Calculated properties

[HSE06] Ba3HfTi2O9 (Cm): calculated E_gap = 3.73 eV
[r2SCAN] Na2BiF5 (Cm): volume = 15.4 Å^3/atom
[r2SCAN+rVV10] Ce2N2Po (C2/m), (20-1) surface: specific surface energy = 0.79 J m⁻²
[r2SCAN+rVV10] B19 VPt (Pmma), no spin: volume = 13.9 Å^3/atom; vs measured: VPt (P4/mmm): volume 14.08 Å³/atom (diffraction)
[PBE] Ba2AuGe (Amm2): magnetization M = 0.00 μB per atom
[r2SCAN] NdNiSi2 (Cmcm): D_calc = 6.27 g/cm³, E_hull (compound itself excluded from the hull) = -32 meV per atom, electronic density of states at the Fermi level N(E_F) = 0.40 per eV per atom
[r2SCAN+D4] ZrNF (zirconium nitride fluoride) (R-3m): ΔH_f = -2.85 eV atom⁻¹
[r2SCAN] Th2Os2Pb (Cmmm): volume = 24.4 Å^3/atom
[HSE06] Sillén-type BaBiO2Br: calculated E_gap = 4.25 eV
[r2SCAN] Cu(111) surface with 1 Cu removed and 2 C and 2 O introduced (configuration 802879): energy relative to the starting structure = -2.06 eV
[r2SCAN] Ba2CuNiN2 (P21/c): D_calc = 5.68 g/cm³, cohesive energy per atom = 4.21 eV atom⁻¹, electronic density of states at the Fermi level N(E_F) = 0.38 per eV per atom
[VASP (PBEsol)] GaAs, doped with 10^16.6 cm⁻³ Mg, grown at 875 °C with anion share 0.5: log10 of the free hole concentration p in cm⁻³ = 16.72, common logarithm of the compensating charge per cubic centimetre = 13.74, μ − μ_sat = -0.938 eV